Computed values

crystal & symmetry & case & experimental value & theory & result \\
\hline
monoclinic ZrSSe & #12 & 2D slab, 1 layer & - & HSE06@PBE & IP 6.35 eV \\
chromium gallium carbide MAX phase & #194 & - & a = 2.88, c = 12.61 Å, density 6.81 g/cm³ (theoretical density from lattice parameters) & GGA-PBEsol & unit-cell parameter a 2.831 Å; length of lattice vector c 12.38 Å; mass per unit volume 7.177 g/cm3; nearest-neighbor distance averaged over all atoms 2.112 Å; minimum nearest-neighbour distance 1.944 Å \\